C (Fd-3m): calculated and measured properties

Lattice constant a
- calculated, PBE+D3: 3.557 Å
- calculated, B3LYP: 3.568 Å
- calculated, OFR2: 3.574 Å
- calculated, vdW-DF-cx: 3.565 Å
- calculated, GGA-PBEsol: 3.555 Å
- calculated, r2SCAN-L: 3.564 Å
- calculated, HSE06: 3.546 Å
- calculated, r²SCAN: 3.56 Å
- calculated, LDA: 3.533 Å
- calculated, PBE0: 3.545 Å
- calculated, LAK: 3.573 Å
- calculated, GGA-PBE: 3.572 Å
- calculated, rVV10: 3.584 Å
- calculated, r2SCAN+rVV10: 3.558 Å
- expt.: 3.567 Å (diamond, 298 K, recovered after high-pressure laser heating, powder XRD)
- expt.: 3.57 Å (diamond, experimental reference value)

Debye temperature
- calculated, GGA-PBE: 2213 K
- calculated, SevenNet-0 (machine-learned potential): 1632 K
- calculated, optB86b-vdW: 2205 K
- calculated, rSCAN: 2279 K
- calculated, RPBE: 2192 K
- calculated, SevenNet-l3i5 (machine-learned potential): 1912 K
- calculated, GGA-PBEsol: 2227 K
- calculated, PET-MAD-S 1.6 (machine-learned potential): 2142 K
- calculated, PET-OMAD-S (machine-learned potential): 2108 K
- calculated, LDA: 2254 K
- calculated, CHGNet 0.3.0 (machine-learned potential): 1540 K
- calculated, AM05: 2207 K
- calculated, PBE+D3(BJ): 2229 K
- calculated, r²SCAN: 2271 K
- expt.: 2250 K (compiled low-temperature limit)
- expt.: 1860 K (diamond)
- expt.: 1840 K (diamond, measured at about half the Debye temperature)
- expt.: 2230 K (compiled low-temperature limit)

Electron mass
- calculated, r²SCAN: 0.382 m_e
- calculated, GGA-PBE: 0.403 m_e
- calculated, PBEsol+D3: 0.393 m_e
- calculated, GLLB-SC: 0.394 m_e
- calculated, GFN1-xTB (tight binding): 0.37 m_e
- calculated, LDA: 0.401 m_e
- calculated, GGA-PBEsol: 0.397 m_e
- calculated, SCC-DFTB (tight binding): 0.374 m_e
- calculated, PBE+D4: 0.398 m_e
- calculated, WC: 0.392 m_e
- calculated, revPBE: 0.397 m_e
- calculated, PBE+D2: 0.4 m_e
- calculated, HSE06 with spin-orbit coupling where it matters, over all directions: 0.38 m_e
- expt.: 0.386 m_e (diamond, single crystal, conductivity, time-resolved cyclotron resonance)

Lattice thermal conductivity at 300 K
- calculated, GGA-PBEsol: 2356 W/(m K)
- calculated, PET-MAD-S 1.6 (machine-learned potential): 2238 W/(m K)
- calculated, PET-OMat-S (machine-learned potential): 2215 W/(m K)
- calculated, r2SCAN+rVV10: 2376 W/(m K)
- calculated, PET-OMAD-S+D3(BJ) (machine-learned potential): 2103 W/(m K)
- calculated, rev-vdW-DF2: 2206 W/(m K)
- calculated, r²SCAN: 2335 W/(m K)
- calculated, Boltzmann equation in r2SCAN: 2321 W/(m K)
- calculated, PET-OMAD-S (machine-learned potential): 2038 W/(m K)
- expt.: 2000 W/(m K) (thermal conductivity, diamond, 293 K)

Electronic dielectric constant
- calculated, revPBE+D3: 5.85
- calculated, RPBE: 5.9
- calculated, BLYP: 5.77
- calculated, r2SCAN with independent particles and r2SCAN's gap, on the r2SCAN structure: 5.7
- calculated, r2SCANh: 5.66
- calculated, r2SCAN with independent particles and HSE06's gap, on the r2SCAN structure: 5.3
- calculated, r²SCAN: 5.779
- calculated, HSEsol: 5.57
- calculated, PBE0: 5.54
- calculated, PBE+D3: 5.83
- calculated, GGA-PBEsol: 5.868
- calculated, HSE06: 5.58
- calculated, LDA: 5.765
- calculated, GGA-PBE: 5.822
- expt.: 5.85 (diamond, square of refractive index)
- expt.: 5.7 (diamond, square of refractive index)
- expt.: 5.66 (diamond)
- expt.: 5.5 (diamond)

Young's modulus
- calculated, GGA-PBEsol: 1138 GPa
- calculated, RPBE: 1080 GPa
- calculated, optB88-vdW: 1081 GPa
- calculated, rVV10: 1094 GPa
- calculated, GFN1-xTB (tight binding): 1156 GPa
- calculated, BLYP: 1032 GPa
- calculated, HSE06: 1207 GPa
- calculated, GGA-PBE: 1113 GPa
- calculated, MEAM (force field): 717.5 GPa
- calculated, PBE0: 1209 GPa
- calculated, SevenNet-0 (machine-learned potential): 667.2 GPa
- calculated, B3LYP: 1161 GPa
- calculated, LDA: 1179 GPa
- calculated, r²SCAN: 1171 GPa
- expt.: 1141 GPa (diamond, natural diamond)
- expt.: 1200 GPa (diamond, natural diamond)

C44
- calculated, WC: 559.9 GPa
- calculated, GGA-PBE: 559.6 GPa
- calculated, r2SCANh: 603 GPa
- calculated, revPBE: 547 GPa
- calculated, r2SCAN+rVV10: 590.9 GPa
- calculated, PET-MAD-S 1.6 (machine-learned potential): 521.5 GPa
- calculated, r²SCAN: 587 GPa
- calculated, HSE06: 609 GPa
- calculated, revPBE+D3: 580 GPa
- calculated, RPBE: 544 GPa
- calculated, LDA: 594 GPa
- calculated, LAK: 597 GPa
- calculated, Tersoff (force field): 641.3 GPa
- calculated, PBE0: 610 GPa
- expt.: 576 GPa (diamond, single crystal, 298 K, adiabatic)
- expt.: 577 GPa (diamond, 293 K)

Density
- calculated, LDA: 3.619 g/cm³
- calculated, GGA-PBE: 3.502 g/cm³
- calculated, rev-vdW-DF2: 3.51 g/cm³
- calculated, rVV10: 3.465 g/cm³
- calculated, r2SCAN+rVV10: 3.54 g/cm³
- calculated, GGA-PBEsol: 3.551 g/cm³
- calculated, r²SCAN: 3.536 g/cm³
- calculated, HSE06: 3.58 g/cm³
- calculated, r2SCAN+D3: 3.56 g/cm³
- expt.: 3.5 g/cm³ (diamond, CVD)
- expt.: 3.51 g/cm³ (diamond, type IIa)
- expt.: 3.515 g/cm³ (diamond, 293 K)

Band gap
- calculated, GW (G0W0 from PBEsol): 5.43 eV
- calculated, GW (G0W0 from HSE06): 5.90 eV
- calculated, GW (G0W0 from r2SCAN): 5.76 eV
- calculated, GW (G0W0 from LDA): 5.63 eV
- calculated, r²SCAN: 4.33 eV
- calculated, PBE+D3: 4.19 eV
- calculated, optB86b-vdW: 4.16 eV
- calculated, HSEsol: 5.25 eV
- calculated, mBJ: 4.95 eV
- calculated, vdW-DF-cx: 4.09 eV
- calculated, GW (G0W0 from PBE): 5.49 eV
- calculated, GGA-PBE: 4.14 eV
- calculated, HSE06: 5.32 eV
- calculated, OFR2: 4.05 eV
- expt.: 5.45 eV (diamond, undoped)
- expt.: 5.6 eV (diamond, 300 K)
- expt.: 5.47 eV (diamond, 300 K)

Electron mobility at 300 K
- calculated, PBEsol on HSE06 bands+SOC: 1857 cm²/(V s)
- expt.: 1800 cm²/(V s) (295 K, Hall mobility)
- expt.: 2750 cm²/(V s) (295 K, drift mobility, time of flight)
- expt.: 2100 cm²/(V s) (diamond, 298 K)